{"formula": "PbAlF7", "sg": "Imma", "xc": "DFT-r2SCAN", "E_f [eV/atom]": -2.8}
{"formula": "Mg₃Cu₅As₄", "sg": "P4mm", "xc": "DFT-PBE", "E_f [eV/atom]": -0.2}
{"formula": "zinc-blende CuCl", "sg": "F-43m", "experimental value": "formation enthalpy = -134.7 kJ/mol (zincblende, 298 K)", "xc": "r2SCAN+rVV10", "E_f [eV/atom]": -0.6}
{"formula": "Sr₂InN", "sg": "Pmma", "xc": "r2SCAN+rVV10", "E_f [eV/atom]": -0.6}
{"formula": "LaReSi", "sg": "P4/nmm", "xc": "DFT-r2SCAN", "E_f [eV/atom]": -0.4}
{"formula": "CsOsSn₄", "sg": "I4/mcm", "xc": "DFT-PBE", "E_f [eV/atom]": 0.0}
{"formula": "Y2Zr4C3N3", "sg": "P-3m1", "xc": "DFT-r2SCAN", "E_f [eV/atom]": -1.5}
{"formula": "Ca₂ZnBr₆", "sg": "P3̄1m", "xc": "vdW-DF3-opt2", "E_f [eV/atom]": -1.7}
{"formula": "LiYCu₂P₂", "sg": "P3̄m1", "xc": "DFT-r2SCAN", "E_f [eV/atom]": -0.9}
{"formula": "Rb₂GeSe₃", "sg": "C2/m", "xc": "r2SCAN+rVV10", "E_f [eV/atom]": -1.0}
{"formula": "YOF", "sg": "P-3m1", "experimental value": "YOF (R-3m): formation enthalpy = -1235 kJ/mol (powder, 298 K, oxide melt drop solution calorimetry)", "xc": "r2SCAN+rVV10", "E_f [eV/atom]": -4.2}
{"formula": "SrLu₁₁Ir₁₂", "sg": "P4/mmm", "xc": "DFT-r2SCAN", "E_f [eV/atom]": -0.9}
{"formula": "B₂SeS", "sg": "P2/m", "xc": "rev-vdW-DF2", "E_f [eV/atom]": -0.3}
{"formula": "TlAlO₂", "sg": "I4̄2d", "xc": "DFT-HSE06", "E_f [eV/atom]": -2.1}
{"formula": "Ni4HgB4", "sg": "Pmmn", "xc": "DFT-r2SCAN", "E_f [eV/atom]": -0.1}
{"formula": "AuBe5-type UPt₅", "xc": "DFT-r2SCAN", "E_f [eV/atom]": -0.6}
{"formula": "germanium(II) iodide (GeI₂)", "sg": "R3̄", "experimental value": "GeI2 (P-3m1): formation enthalpy = -92 kJ/mol (298 K)", "xc": "r2SCAN+D4", "E_f [eV/atom]": -0.3}
{"formula": "RbGaF₄", "sg": "Pmmn", "xc": "DFT-r2SCAN", "E_f [eV/atom]": -3.0}
{"formula": "KNb3O6(SeO3)2", "sg": "R-3m", "xc": "HSE06+D3", "E_f [eV/atom]": -2.0}
{"formula": "zinc-blende BePo", "sg": "F-43m", "xc": "r2SCAN+rVV10", "E_f [eV/atom]": -0.1}
{"formula": "Gd₂SnI₂", "sg": "P3̄m1", "xc": "HSE06+D3", "E_f [eV/atom]": -1.3}
{"formula": "Ba4Pd9Ag4H2", "sg": "R-3m", "xc": "DFT-r2SCAN", "E_f [eV/atom]": -0.4}
{"formula": "YCo₃B₂", "sg": "P6/mmm", "xc": "DFT-r2SCAN", "E_f [eV/atom]": -0.4}
{"formula": "ThCuAs2", "sg": "P4/nmm", "xc": "DFT-r2SCAN", "E_f [eV/atom]": -0.9}
{"formula": "Ag2PtF6", "sg": "P-3", "xc": "DFT-r2SCAN", "E_f [eV/atom]": -1.5}
{"formula": "TlAsSe2", "sg": "P1", "xc": "DFT-r2SCAN", "E_f [eV/atom]": -0.3}
{"formula": "Hg₃In₂Ga₄S₁₂", "sg": "I4̄", "xc": "r2SCAN+rVV10", "E_f [eV/atom]": -0.6}